DFT results

1. BaCdSn2O6 in R3: MACE-MPA-0 (machine-learned potential) (remark: without LO-TO splitting) ω_max(Γ) 592 1/cm
2. chalcopyrite ZnGeAs2 in I-42d, -2% uniaxial deformation along [001]: CHGNet 0.3.0 (machine-learned potential) (remark: without LO-TO splitting) ω_max(Γ) 178 1/cm; vs observed: unstrained ZnGeAs2 (I-42d): highest zone-centre phonon 276 cm⁻¹ (room-temperature micro-Raman)
3. MoSSe in P-6m2, -1.6% uniaxial deformation along [1-100]: GFN1-xTB (tight binding) (remark: doubtful: it relaxed to a cell whose proportions differ from the given one's by over 8%; without LO-TO splitting) ω_max(Γ) 394 1/cm; vs observed: MoSSe (Janus 2H-type monolayer, P3m1): highest zone-centre phonon 441 cm⁻¹ (monolayer, 298 K, Raman)
4. zinc-blende CdTe in F-43m, +1.6% uniaxial strain along [001]: DFT (PBE) (remark: without LO-TO splitting) ω_max(Γ) 131 1/cm; vs observed: unstrained CdTe (F-43m): highest zone-centre phonon 141 cm⁻¹ (Raman scattering)
5. ordered In0.5Ga0.5Se0.5Te0.5 in R3m: PBE+D3(BJ) (remark: without LO-TO splitting) ω_max(Γ) 247 1/cm
6. ordered RuGe0.5Si0.5 in P2_1, +1.5% uniaxial deformation along [010]: DFT (PBE) (remark: without LO-TO splitting) ω_max(Γ) 410 1/cm
7. NaTlO in P6_3mc, (0001) biaxial strain, ε_∥ = +1%, ε_⊥ = 0: PET-OMat-S (machine-learned potential) (remark: without LO-TO splitting) ω_max(Γ) 389 1/cm
8. DyNbS4 in I-4m2: MACE-MPA-0 (machine-learned potential) (remark: without LO-TO splitting) ω_max(Γ) 314 1/cm
9. Si3Ge2Sn in P3m1, biaxial ε_∥ = +3.6%, (0001) plane: DFT (LDA) (remark: without LO-TO splitting) ω_max(Γ) 412 1/cm
10. ordered Cd0.5Hg0.5S0.5Se0.5 in R3m, 1 GPa: DFT (PBE) (remark: without LO-TO splitting) ω_max(Γ) 240 1/cm
11. Pd3Ir3GeSi2 in P-6: MACE-MPA-0 (machine-learned potential) (remark: without LO-TO splitting) ω_max(Γ) 361 1/cm
12. Lu2ScZn9 in P-3m1: RPBE (remark: without LO-TO splitting) ω_max(Γ) 235 1/cm